[HSE06] LaAt3, I on the At site (IAt) (2-fold site) in a sheet, 1 in every 24 substituted (remark: doubtful: it includes the strain energy of another functional's geometry): substitution energy = 0.11 eV
[HSE06] tetragonal YMnSiN (space group P4/nmm, tetragonal), (100) face, film 7.2 angstroms in thickness: calculated band gap = 0.00 eV
[r²SCAN] triclinic Zn4Sn4AsP5Sb2 (space group P1, triclinic): formation energy = -0.20 eV/atom
[HSE06] tetragonal SrY3Zn4 (space group P4/mmm, tetragonal), neutral missing Y atom (VY) (site 3 of 3), 32-atom supercell: density of states within about 0.4 eV of the Fermi level = 0.536 states/eV per atom
[HSE06] Cu2GeS3 (space group Fdd2): calculated band gap = 1.12 eV [experiment: Cu2GeS3 (Cc): band gap = 1.65 eV (powder, 295 K, quantum-efficiency edge)]
[r2SCAN+rVV10] cubic ScTaFe4 (space group F-43m, cubic), neutral missing Sc atom (VSc), 24-atom supercell: density of states within about 0.4 eV of the Fermi level = 0.555 states/eV per atom, spin polarisation near the Fermi level = -5.19 %, net spin moment of the cell = 28.01 μB, largest spin moment on one atom = 2.530 μB
[r²SCAN] orthorhombic Ba2Pt5Au5 (space group Pmmm, orthorhombic), Hg on the Au site (HgAu) (next to 2 Au and 4 Pt), 10% Hg doping: mean distance from the doped site to its 6 nearest neighbours = 2.793 Å, change in volume per atom = 0.734 %
[PBEsol] orthorhombic AgCu4Al3 (space group Pmma, orthorhombic), neutral Al-on-Ag antisite defect (AlAg), 32-atom simulation cell, with respect to the elemental phases: formation energy = -0.28 eV
[PBEsol] KTl2AgH4 (space group Imm2) (remark: doubtful: the gap is so narrow that the bands may be inverted): hole mass (harmonic mean over directions) = 0.395 m_e
[HSE06] KAs4O6Br (space group P6/mmm), Sn substituting for As, 1 in 12 (remark: doubtful: it includes the strain energy of another functional's geometry): substitution energy = 0.57 eV
[HSE06] orthorhombic TiV5 (space group Cmmm, orthorhombic), (100) face, film 6.5 angstroms in thickness (remark: doubtful: it includes the strain energy of another functional's geometry): surface energy = 2.50 J/m2
[r²SCAN] Heusler Co2MnGa (space group Fm-3m, cubic), Pd on the Mn site (PdMn), 1 in every 8 substituted (remark: doubtful): net spin moment of the cell = 34.69 μB
[M06-2X] geikielite (MgTiO3) (space group R-3, rhombohedral), Pd on the Ti site (PdTi), 1 in every 8 substituted: calculated widest gap near the Fermi level = 7.450 eV, calculated gap between filled and empty levels = 7.450 eV [experiment: undoped MgTiO3 (geikielite, R-3): band gap = 3.7 eV]
[PBEsol] orthorhombic ZrTiPt2Si2 (space group Pmc2_1, orthorhombic), (010) face, film 22.3 angstroms in thickness: density of states within about 0.2 eV of the Fermi level = 0.475 states/eV per atom
[r²SCAN] orthorhombic Sc5Co2As (space group Fmmm, orthorhombic), neutral missing Co atom (VCo), 32-atom simulation cell, with respect to the elemental phases: formation energy = 0.80 eV
[PBEsol] monoclinic Sc2Ge2Se5 (space group Cm, monoclinic): lowest optical phonon at the zone centre (negative if imaginary) = 55.59 cm⁻¹
[HSE06@PBE] orthorhombic ordered CdSe0.5Te0.5 (space group Pmn2_1, orthorhombic), (100) face, film 4.5 angstroms in thickness: calculated band gap = 2.66 eV
[TASK] tetragonal La2Pd2O5 (space group P4_2/m, tetragonal), (101) face, film 8.5 angstroms in thickness: ionization potential = 4.17 eV
[HSEsol] AgZn4 (space group C2/m), (100) surface, 11.8 Å film: density of states within about 0.2 eV of the Fermi level = 0.224 states/eV per atom
[PBEsol] tetragonal Ti2CoPd (space group P4/mmm, tetragonal), Hf on the Ti site (HfTi), 1 in every 16 substituted (remark: doubtful): net spin moment of the cell = 1.878 μB
[r²SCAN] beta-Ti3Au (space group Pm-3n), Hf substituting for Au, 1 in 8: density of states within about 0.4 eV of the Fermi level = 1.150 states/eV per atom
[PBEsol] orthorhombic InGeI3 (space group Cmcm, orthorhombic): bulk modulus = 24 GPa
[r²SCAN] Mn2Co3Si (space group Cmmm): density of states within about 0.4 eV of the Fermi level = 0.569 states/eV per atom, spin polarisation near the Fermi level = 46.50 %, shear modulus (Hill average) = 123.5 GPa, Young's modulus (Hill average) = 309.6 GPa, largest spin moment on one atom = 3.362 μB, Poisson's ratio (Hill average) = 0.254
[HSE06] InTaOBr4 (space group C2), sheet, 4 layers: electron affinity = 4.99 eV